How well do first-principles methods describe Li3Sc(BO3)2 (P21/c)?

Volume: experiment: 9.69 Å³/atom (293 K, diffraction) | calculated: the RPA on the volume (on PBEsol's orbitals) 9.59 Å³/atom; r2SCAN+rVV10 9.48 Å³/atom; DFT (r2SCAN) 9.58 Å³/atom; SCAN 9.52 Å³/atom